Computed values

crystal	symmetry	case	functional	remark	result	experiment
CaSnAs₂O₈	C2/m, #12	in the CaSnP₂O₈ lattice	hybrid DFT (HSE06)	-	lowest optical-branch frequency at the BZ center (negative for an imaginary mode) -70.24 1/cm	-
Ba₂RuRhGe₂	P4̄m2, #115	-	r²SCAN-L	doubtful: it includes the strain energy of another functional's geometry	formation energy per atom -0.59 eV/atom	-
Ca₂LaBiO₆	R3̄, #148	-	DFT (r2SCAN)	doubtful	directionally averaged hole effective mass (harmonic mean) 2.791 m0	-
FeSi₂ (iron disilicide)	P4/mmm, #123	-	GAM	-	D(E) averaged from about 0.4 eV below to about 0.4 eV above E_F 0.375 states/eV per atom	-
rock-salt ZnS	Fm-3m	-	DFT-PBEsol	-	mean atomic volume 15.8 Å³ per atom	ZnS (P63mc): volume = 19.81 Å³/atom (diffraction)
Cs₂CdCl₂Br₂	I4/mmm, #139	-	WC	-	G_Hill 6.65 GPa; aggregate Young's modulus Y (VRH) 17.68 GPa; C11 38.23 GPa; C12 8.98 GPa; C13 8.24 GPa	-
FrCs2ScF6	I4/m	-	PET-MAD-S 1.6 (machine-learned potential)	-	C11 41.37 GPa; C12 20.23 GPa; C13 25.57 GPa; C33 69.99 GPa; C44 -19.29 GPa; maximum phonon frequency at Γ (simulation cell) 479.7 1/cm	-
LuCoC2	Amm2	+2.25% shear strain between [001] and [010]	DFT (r2SCAN)	-	lowest optical-branch frequency at the BZ center (negative for an imaginary mode) 172.1 1/cm	-
ZnSbAs	P3m1	-	mBEEF	-	mean atomic volume 21.3 Å³ per atom	-
WP₂ (tungsten diphosphide)	C2/m, #12	[100]–[010] shear strain: +1.8%	DFT (r2SCAN)	-	average nearest-neighbour interatomic distance 2.380 Å; shortest bond length from P to its first coordination sphere 2.190 Å; longest P–X distance (X = first-shell neighbor) 2.765 Å	-
Si2N2O	Cmc21	-1.6% biaxial strain in the (100) plane	DFT-PBEsol	-	lowest optical-branch frequency at the BZ center (negative for an imaginary mode) 198.8 1/cm; orientation-averaged phonon thermal conductivity at 300 K 81.58 W m⁻¹ K⁻¹; Tr(κ_L)/3 at 300 K with zero isotopic mass variance 82.77 W m⁻¹ K⁻¹	-
In₃Ti₃AlAs₇	R3m, #160	-	hybrid DFT (HSE06)	-	calculated E_g 0.00 eV	-